{"formula": "KBa2NpO5", "sg": "Immm", "xc": "r2SCAN", "volume [Å³/atom]": 19.6}
{"formula": "InAuAgCa", "sg": "No. 216", "xc": "r2SCAN", "volume [Å³/atom]": 21.3}
{"formula": "Ba₆Ge₂F", "sg": "No. 14", "xc": "r2SCAN", "volume [Å³/atom]": 39.3}
{"formula": "Zn₇Au₄La₃", "sg": "No. 12", "xc": "r2SCAN", "volume [Å³/atom]": 20.1}
{"formula": "SrAgSe₂O₆", "sg": "No. 15", "xc": "r2SCAN", "volume [Å³/atom]": 16.4}
{"formula": "BiNa₂AsSe₄", "sg": "No. 10", "xc": "r2SCAN+rVV10", "volume [Å³/atom]": 24.6}
{"formula": "In7Bi5", "sg": "Cm", "xc": "r2SCAN+rVV10", "volume [Å³/atom]": 29.7}
{"formula": "Y4IrPd2", "sg": "R-3m", "xc": "r2SCAN", "volume [Å³/atom]": 23.6}
{"formula": "Ni₁₅Mn₄Zr", "sg": "No. 123", "xc": "r2SCAN", "volume [Å³/atom]": 11.5}
{"formula": "titanium diselenide (TiSe₂)", "sg": "No. 166", "xc": "r2SCAN+rVV10", "volume [Å³/atom]": 24.2, "observed": "TiSe2 (P-3m1): volume = 21.60 Å³/atom (diffraction)"}
{"formula": "SrMg3Rh", "sg": "Pm-3m", "xc": "r2SCAN", "volume [Å³/atom]": 25.7}
{"formula": "MgPb₃Cl₈", "sg": "No. 166", "xc": "r2SCAN+rVV10", "volume [Å³/atom]": 28.7}
{"formula": "Nb3W2Mo", "sg": "Imma", "xc": "r2SCAN", "volume [Å³/atom]": 16.8}
{"formula": "ScZn5", "sg": "C2/m", "xc": "r2SCAN", "volume [Å³/atom]": 15.7}
{"formula": "C₂₆H₃₀Co₂N₁₆O₆", "sg": "No. 2", "xc": "r2SCAN+rVV10", "volume [Å³/atom]": 9.6}
{"formula": "RhFe₂I₈", "sg": "No. 8", "xc": "r2SCAN+U+rVV10", "volume [Å³/atom]": 36.3}
{"formula": "InAg₅", "sg": "No. 12", "xc": "r2SCAN", "volume [Å³/atom]": 18.0}
{"formula": "BiAu₆Pd₂", "sg": "No. 12", "xc": "r2SCAN", "volume [Å³/atom]": 18.0}
{"formula": "In₅IrPu", "sg": "No. 123", "xc": "r2SCAN", "volume [Å³/atom]": 23.2}
{"formula": "CoRuIr2O8", "sg": "Cmmm", "xc": "r2SCAN+U", "volume [Å³/atom]": 10.5}
{"formula": "Ni₂MgBiO₆", "sg": "No. 146", "xc": "r2SCAN+U", "volume [Å³/atom]": 10.8}
{"formula": "Au₂CdF₁₂", "sg": "No. 15", "xc": "r2SCAN", "volume [Å³/atom]": 14.6, "observed": "volume = 14.52 Å³/atom (diffraction)"}
{"formula": "SnIn₂MgBr₆", "sg": "No. 146", "xc": "r2SCAN+rVV10", "volume [Å³/atom]": 32.2}
{"formula": "Sr₆As₃F", "sg": "No. 36", "xc": "r2SCAN+rVV10", "volume [Å³/atom]": 32.9}